DFT results

formula	space group	case	method	remark	result	lab value
orthorhombic germanium(II) sulfide	Pnma, No. 62	atomically thin sheet, 4 ML	HSE06@PBE	-	ionization potential 5.3 eV	GeS (orthorhombic (GeS-type, Pnma)): ionisation energy = 5.7 eV (photoemission)
hexagonal Na3Sb	P63/mmc	Mg substituting for Na (11-fold site), 1 in 18	PBEsol	-	substitution energy E_sub 1.0 eV	-
CsLiS(11-20)	P6_3/mmc, No. 194	4.3 Å slab	r²SCAN	-	CBM depth below vacuum 1.0 eV	-
SrCaSi(010)	Pnma, No. 62	9.8 Å slab	PBEsol	-	ionization potential 2.9 eV	-
TiNbW2S4Se4	P-6m2, No. 187	Sb substitutional on Se (site 1 of 2), 25% Sb-doped	PBEsol	-	N(E) within ~0.4 eV of E_F 0.525 states/eV per atom	-
Li2MnO2	P-3m1, No. 164	N substitutional on O, 25% N-doped	HSE03	-	calculated gap between the highest occupied and lowest unoccupied levels 0.000 eV; net magnetic moment of the simulation cell (spin only) 9 μB; largest on-site spin moment 4.533 μB	-
WMoGe2Si2	-	(100)-oriented film, ca. 8 Å thick, in the ordered crystal's own setting, outermost Ge sites occupied by V	PBE	-	magnetic moment per atom 0.1 Bohr magnetons per atom	-
SrCu2O3(100)	Pmmn, No. 59	7.9 Å slab	PBEsol	-	ionization potential 4.3 eV	-
cubic germanium(II) telluride(100)	-	12.0 Å slab	PBEsol	-	CBM depth below vacuum 3.8 eV	GeTe (R3m): electron affinity = 4.2 eV (2e+20 carriers per cm³, from Al-Al2O3-GeTe junction, tunnelling)
AgP2BiSe6	R-3, No. 148	Te substitutional on Se (1-fold site), site fraction 1/24	HSE06	-	calculated maximum bandgap in the neighbourhood of the Fermi energy 1.940 eV; calculated gap between the highest occupied and lowest unoccupied levels 1.940 eV	undoped AgP2BiSe6 (R-3): band gap = 1.44 eV (single crystal, optical transmission)
BaSi2	P6/mmm	neutral Si interstitial, 36-atom cell, Ba-rich	r²SCAN+D3(BJ)	doubtful: it includes the strain energy of another functional's geometry	defect formation energy 4.9 eV	-
Al2CS	R3m, No. 160	neutral Al vacancy (3-fold site), cell size N_atoms = 28	LDA	-	net magnetic moment of the simulation cell (spin only) 2.989 μB; largest on-site spin moment 0.729 μB	-
chalcopyrite copper indium ditelluride	-	-	PET-OMat-S (machine-learned potential)	-	formation energy from the elements -0.3 eV per atom	formation enthalpy = -107.1 kJ/mol
C40 niobium disilicide(0001)	-	8.8 Å slab	PBE	-	E_vac − E_F 4.0 eV	NbSi2 (P6222): work function = 4.34 eV
Zr2SSe3	Cm	sheet, 1 layer	r²SCAN+D3(BJ)	-	electron effective mass m* 0.43 m_0	-
TiCu2Al	P4mm, No. 99	-	PBE	-	Debye temperature from elastic constants 364.5 K	-